| Compound | Space group | Case | Functional | Remark | CBM depth below vacuum [eV] | observed |
|---|---|---|---|---|---|---|
| HfSSe | Cm | 2D sheet, N = 2 layers | HSE06@PBE | - | 4.74 | - |
| Ga4AsSb3 | Cm | (010) surface, 8.5 Å film | DFT (r2SCAN) | - | 3.94 | - |
| GeBi2Te4 | R3m | 2D sheet, 1-layer | r2SCAN+rVV10 | doubtful | 4.98 | - |
| Sc4InN5 | Immm | (010) surface, 9.0 Å film | DFT (PBEsol) | - | 3.26 | - |
| diamond cubic Si | Fd-3m | (110) surface, 5.8 Å film, hydrogen-capped | HSE06@PBE | - | 3.07 | - |
| Ga2AlNP2 | P3m1 | (11-20) surface plane, 3.6 Å slab | WC | - | 3.53 | - |
| alpha-lithium aluminate | R-3m | (11-20) surface plane, 8.5 Å slab | DFT (r2SCAN) | - | 1.95 | - |
| Sb2Ge3O9 | P63/m | sheet, 2 layers | HSE06@PBE | - | 1.76 | - |
| Ca2OsH6 | Fm-3m | (111) surface plane, 8.3 Å slab | DFT (PBEsol) | - | 1.15 | - |
| zinc-blende indium phosphide | - | (110) surface plane, 4.2 Å slab | HSE06@PBE | - | 3.35 | electron affinity = 4.38 eV (single crystal, (110) face, photoelectric threshold minus gap) |
| ScCu3In2O6 | C2/m | (010) surface plane, 14.8 Å slab | DFT (PBEsol) | - | 3.70 | - |
| BiSbN2F2 | C2/c | 2D sheet, N = 2 layers | B3LYP | - | 4.18 | - |
| GeSb2S2Te2 | R3m | sheet, 1 layer | optB88-vdW | doubtful | 3.97 | - |
| SnSSe | Pm | 2D sheet, 1-layer | PBE+D3(BJ) | - | 5.27 | - |
| MoSSe | - | 2D sheet | PW91 | doubtful | 3.61 | - |
| Cd2ZnTe3 | P3m1 | (11-20) surface plane, 6.7 Å slab | hybrid DFT (HSE06) | - | 3.40 | - |
| orthorhombic Sr2Si | Pnma | (010) surface, 10.3 Å film | HSEsol | - | 2.33 | - |
| ordered CdS0.5Se0.5 | P3m1 | (11-20) surface plane, 4.3 Å slab | revPBE+D3(BJ) | - | 3.60 | - |
| zinc-blende hafnium carbide | - | (110) surface plane, 14.3 Å slab | DFT (LDA) | - | 3.32 | - |
| ordered Sr0.5Ca0.5CdBr4 | - | 2D sheet | DFT (PBE) | - | 4.15 | - |
| Li2ScBiS4 | C2/m | (010) surface plane, 9.4 Å slab | DFT (LDA) | - | 4.02 | - |
| wurtzite boron phosphide | - | (11-20) surface plane, 4.8 Å slab | PBE+D4 | - | 5.60 | - |
| diamond-cubic germanium | - | (111) surface plane, H-passivated thin film, t = 6.7 Å | DFT (PBE) | - | 4.08 | - |
| zinc-blende tin carbide | F-43m | (110) surface plane, H-passivated thin film, t = 9.0 Å | MS2 | - | 2.81 | - |
| Sb2Te3 (antimony telluride) | - | 2D sheet | HSE06@PBE | - | 3.81 | - |
| chalcopyrite silver gallium sulfide | - | (110) surface plane, 4.1 Å slab | PBE0@PBE | - | 3.27 | - |
| zinc-blende GaP | F-43m | (110) surface, 7.8 Å film | PBE0@PBE | - | 3.54 | electron affinity = 3.45 eV (single crystal, (110) face, cleaved surface, approximate preliminary value, photoemission) |
| rock-salt calcium selenide | Fm-3m | (110) surface plane, 12.5 Å slab | DFT (PBEsol) | - | 2.66 | CaSe (Fm-3m): electron affinity = 2.32 eV (temperature dependence of conductivity and thermionic emission) |
| tetragonal strontium titanate | I4/mcm | (100) surface plane, 8.3 Å slab | HSE03 | - | 3.29 | SrTiO3 (Pm-3m): electron affinity = 3.9 eV |
| alpha-SnO | P4/nmm | sheet, 1 layer | PBE+D3 | - | 2.33 | SnO (P4/nmm): electron affinity = 3.8 eV (printed film about 4 nm thick, UPS) |
| GeSc2SeTe3 | Imm2 | (010) surface, 8.6 Å film | rVV10 | - | 4.23 | - |
| NaCl-type tin selenide | - | (110) surface plane, 8.4 Å slab | SCAN | - | 3.80 | SnSe (orthorhombic (GeS-type, Pnma)): electron affinity = 4.03 eV ((100) face, photoemission plus optical absorption) |